Simulation summary

| formula | space group | system | method | remark | result | experimental value |
|---|---|---|---|---|---|---|
| FeHfPtSi2 | I-4m2 | - | PBEsol | - | bulk modulus 209 GPa | - |
| InN | P42/mnm | biaxial ε∥ = -1.5%, (001) plane | r2SCAN | - | volume 16.1 Å³/atom | unstrained InN (P63mc): volume = 15.39 Å³/atom (diffraction) |
| KBe2BO3F2 | R-3c | - | SevenNet-l3i5+D3(BJ) (machine-learned potential) | - | formation energy -2.88 eV/atom | - |
| AlB2O6Sr | R-3 | with the lattice vectors of SrInB2O6 | AM05 | - | density of states within about 0.2 eV of the Fermi level 0.607 states/eV per atom | - |
| Cu2S4SnZn | I-4 | at 16 gigapascals | PBEsol | - | hole mass (harmonic mean over directions) 0.288 m_e | - |
| CrCuGa2Ir2V2 | P-4m2 | - | PBEsol | - | formation energy -0.33 eV/atom | - |
| MoO12Sc6 | R-3 | - | MS-B86bl | doubtful: it includes the strain energy of another functional's geometry | formation energy -3.12 eV/atom | - |
| Ga4La3Pd4 | Immm | with the lattice vectors of La3Pd4Si4 | optB88-vdW | - | density of states within about 0.4 eV of the Fermi level 0.748 states/eV per atom | - |
| HfPt6Y | P4/mmm | - | r2SCAN | - | formation energy -1.12 eV/atom | - |
| Ir7Sn | Fm-3m | - | HSE06 | doubtful: the average over energy may be far from the value at the Fermi level itself, and can even change the other way | density of states within about 0.2 eV of the Fermi level 0.495 states/eV per atom | - |
| Hf3PtS4Te4 | P2/m | +2% biaxial strain in the (100) plane | r²SCAN+D3(BJ) | - | density of states within about 0.4 eV of the Fermi level 0.240 states/eV per atom; energy relative to the unstrained cell 7.285 meV/atom; mean in-plane stress, positive in tension 2.146 GPa | - |
| Al2Ti | I41/amd | biaxial ε∥ = -0.75%, (001) plane | EAM (force field) | - | energy relative to the unstrained cell 0.998 meV/atom; mean in-plane stress, positive in tension -1.315 GPa | - |